Computed values

Formula, Symmetry, Method, Remark, Result
NiIrGe2 (011) surface, P2_1/m, "PET-MAD, on structures that it relaxed and DFT didn't", "on (011), next to Ir and Ni", "dissociative adsorption barrier of gas-phase H2 (MLIP, on MLIP-relaxed structures) 0.20 eV; H2 dissociation TS energy from a machine-learning potential on structures it optimized 0.20 eV"
CoRhZnTe, P-4m2, r²SCAN, -, "largest atomic magnetic moment 1.69 μ_B; magnetization 0.00 T; magnitude of the spin polarization at the Fermi level 0.00 %; lowest energy among non-FM spin configurations, referenced to FM -46 meV per magnetic atom"
NiSn (100) surface, C2/m, r²SCAN, on the first side of (100), "Ea(H2S(g) dissociative adsorption, r2SCAN) 0.00 eV"
CaC2S2O6F6, R-3, "a hybrid's calculation of manganese's light (HSE06 ΔSCF on r²SCAN+U's structure, scaled to measurement)", -, Mn²⁺ emission energy 2.1 eV
Ba2AgO3, Cmcm, r²SCAN, -, B0 79 GPa
PdTa12Mo11O48, Fmm2, r²SCAN+U, -, density 7.88 g cm⁻³
Ag7Hg2, P-3m1, r²SCAN, -, formation energy 0.04 eV atom⁻¹
Pr2Si2C9, P6/mmm, r²SCAN+rVV10, -, formation energy -0.23 eV atom⁻¹